formula & space group & case & experiment & theory & remark & result \\
\hline
ordered Ba0.8Sr0.2Te & Fmmm & - & - & r²SCAN & - & computed largest E_g near the Fermi energy 1.990 eV; computed gap between the highest occupied and lowest unoccupied levels 1.990 eV \\
Al6PAs5 & C2 & neutral arsenic monovacancy (V_As) (site 3 of 3), supercell of 48 atoms & - & optPBE-vdW & - & computed largest E_g near the Fermi energy 0.451 eV; computed gap between the highest occupied and lowest unoccupied levels 0.000 eV \\
YSc3Al4N8 & Cm & neutral Sc vacancy (site 2 of 3), 64-atom cell & - & optB88-vdW & - & computed largest E_g near the Fermi energy 1.199 eV; computed gap between the highest occupied and lowest unoccupied levels 0.000 eV \\
Sr4As2Te & I41/amd & neutral Te-on-As antisite, 28-atom cell & - & optB86b-vdW & - & computed largest E_g near the Fermi energy 1.092 eV; computed gap between the highest occupied and lowest unoccupied levels 0.000 eV \\
SrAl4O7 & C2/c & lead dopant on an aluminum site (Pb_Al) (site 1 of 2), 1 out of 16 & SrAl4O7 (C2/c): optical gap 5.11 eV (powder, doped with 15% Dy3+, combustion synthesis, UV absorption) & HSE & - & computed largest E_g near the Fermi energy 2.420 eV; computed gap between the highest occupied and lowest unoccupied levels 1.630 eV; total spin magnetic moment of the cell 1 μB; largest atomic spin magnetic moment 0.263 μB \\
PdSiS2Se & C2/m & arsenic dopant on a selenium site (As_Se), 1 out of 6 & - & HSE03 & - & computed largest E_g near the Fermi energy 0.857 eV; computed gap between the highest occupied and lowest unoccupied levels 0.857 eV; total spin magnetic moment of the cell 1 μB; largest atomic spin magnetic moment 0.170 μB \\
ordered Mg0.625Zn0.375O & P2/m & - & - & HSE & - & computed largest E_g near the Fermi energy 4.757 eV; computed gap between the highest occupied and lowest unoccupied levels 4.757 eV \\
layered LiNbO2 & - & cobalt dopant on a lithium site (Co_Li), 1 out of 8 & - & HSE06+SOC & - & computed largest E_g near the Fermi energy 1.867 eV; computed gap between the highest occupied and lowest unoccupied levels 1.867 eV; total spin magnetic moment of the cell 1.997 μB; largest atomic spin magnetic moment 1.922 μB; maximum on-site orbital magnetic moment (absolute value) 0.140 μB \\
Ba2TiSnO6 & Fm-3m & neutral copper interstitial defect (Cu_i), supercell of 30 atoms & - & HSE03 & - & computed largest E_g near the Fermi energy 2.396 eV; computed gap between the highest occupied and lowest unoccupied levels 0.000 eV; largest atomic spin magnetic moment 0.458 μB \\
KMgH9C2O10 & P-1 & neutral native oxygen interstitial (O_i), supercell of 46 atoms & - & DD-r²SCANH & doubtful & computed largest E_g near the Fermi energy 7.617 eV \\
MgTiF6 & P-31c & indium dopant on a titanium site (In_Ti), 1 out of 6 & - & vdW-DF-cx & - & computed largest E_g near the Fermi energy 4.625 eV; computed gap between the highest occupied and lowest unoccupied levels 0.000 eV \\
NaScBi2O6 & R3 & - & - & GGA-PBEsol & - & computed largest E_g near the Fermi energy 2.098 eV; computed gap between the highest occupied and lowest unoccupied levels 0.739 eV \\
AgAlS2 & P3m1 & Bi substituting for Ag, 1 in 9 & undoped AgAlS2 (I-42d): band gap 3.13 eV (single crystal, room-temperature gap) & GW (G0W0 from r²SCAN) & doubtful & computed largest E_g near the Fermi energy 0.734 eV \\
GaF3 & Cmcm & - & GaF3 (R-3c): band gap 9.8 eV & GW (G0W0 from r²SCAN) & - & computed largest E_g near the Fermi energy 9.811 eV; computed gap between the highest occupied and lowest unoccupied levels 9.811 eV \\
Pb5S2SeTe2 & Imm2 & Br substituting for S (site 1 of 2), 10% Br & - & r²SCAN & doubtful: the cells may differ in a second way, such as a distortion that only some of them made, so their differences needn't come from the stated change & computed largest E_g near the Fermi energy 0.719 eV \\
NaLi2AsO4 & Pmn21 & phosphorus dopant on an oxygen site (P_O) (site 2 of 3), 1 out of 16 & - & DD-PBE0 & doubtful & computed largest E_g near the Fermi energy 3.688 eV \\
BaCF & C2/m & phosphorus dopant on a carbon site (P_C), 1 out of 8 & - & vdW-DF-cx & - & computed largest E_g near the Fermi energy 1.861 eV; computed gap between the highest occupied and lowest unoccupied levels 0.000 eV \\
ordered Ga0.2Al0.8As0.6Sb0.4 & I-4m2 & - & - & LDA & - & computed largest E_g near the Fermi energy 0.806 eV; computed gap between the highest occupied and lowest unoccupied levels 0.806 eV \\
ordered Mg0.5Cd1.5SnO4 & Imm2 & indium dopant on a tin site (In_Sn), 1 out of 4 & - & HISS & - & computed largest E_g near the Fermi energy 2.403 eV; computed gap between the highest occupied and lowest unoccupied levels 0.000 eV; total spin magnetic moment of the cell 1 μB; largest atomic spin magnetic moment 0.238 μB \\
orthorhombic InS & Pnnm & scandium dopant on an indium site (Sc_In), 1 out of 16 & undoped InS (orthorhombic, Pnnm): band gap 1.9 eV & r²SCAN & doubtful & computed largest E_g near the Fermi energy 0.704 eV; computed gap between the highest occupied and lowest unoccupied levels 0.704 eV \\
NaRhSe2 & R-3m & neutral Rh-on-Na antisite, 28-atom cell & - & HSE & - & computed largest E_g near the Fermi energy 1.181 eV; computed gap between the highest occupied and lowest unoccupied levels 1.181 eV; total spin magnetic moment of the cell 2 μB; largest atomic spin magnetic moment 1.534 μB \\
2H-CuAlO2 & P63/mmc & scandium dopant on a copper site (Sc_Cu), 1 out of 8 & - & r²SCAN & - & computed largest E_g near the Fermi energy 0.972 eV; computed gap between the highest occupied and lowest unoccupied levels 0.102 eV \\
Cu2HgSnS4 & Pmn21 & - & Cu2HgSnS4 (I-42m): band gap 0.9 eV (powder, diffuse reflectance) & HSE & - & computed largest E_g near the Fermi energy 0.903 eV; computed gap between the highest occupied and lowest unoccupied levels 0.903 eV \\
ordered AlP0.5As0.5 & R3 & zinc dopant on an aluminum site (Zn_Al) (site 3 of 4), 1 out of 16 & - & HSE & - & computed largest E_g near the Fermi energy 1.198 eV; computed gap between the highest occupied and lowest unoccupied levels 0.000 eV \\
ordered K0.5Na0.5MgP & P4mm & arsenic dopant on a phosphorus site (As_P) (site 2 of 2), 1 out of 8 & - & AM05 & - & computed largest E_g near the Fermi energy 1.389 eV; computed gap between the highest occupied and lowest unoccupied levels 1.389 eV \\
GeSi8C & Cm & Sn substituting for Ge, 1 in 4 & - & HSE & doubtful: the cell isn't fully relaxed & computed largest E_g near the Fermi energy 0.247 eV; computed gap between the highest occupied and lowest unoccupied levels 0.247 eV \\
Cd4Al6O12Te & I-43m & - & - & HSE & - & computed largest E_g near the Fermi energy 3.869 eV; computed gap between the highest occupied and lowest unoccupied levels 3.869 eV \\
Ba3As2P & P-62m & neutral barium monovacancy (V_Ba) (site 1 of 2), supercell of 36 atoms & - & HSE & doubtful & computed largest E_g near the Fermi energy 0.366 eV \\
ordered In0.5Ga0.5BP2 & Amm2 & - & - & mBEEF & - & computed largest E_g near the Fermi energy 0.508 eV; computed gap between the highest occupied and lowest unoccupied levels 0.508 eV \\
PbBPO5 & P3121 & neutral O interstitial, 24-atom cell & - & HSE & - & computed largest E_g near the Fermi energy 5.589 eV; computed gap between the highest occupied and lowest unoccupied levels 5.589 eV \\
anti-K2NiF4-type K4OBr2 & - & - & - & GW (G0W0 from r²SCAN) & - & computed largest E_g near the Fermi energy 2.578 eV; computed gap between the highest occupied and lowest unoccupied levels 2.578 eV \\
SnGe3SeTe3 & Pm & Cu substituting for Sn, 1 in 4 & - & HSE & - & computed largest E_g near the Fermi energy 0.621 eV; computed gap between the highest occupied and lowest unoccupied levels 0.000 eV \\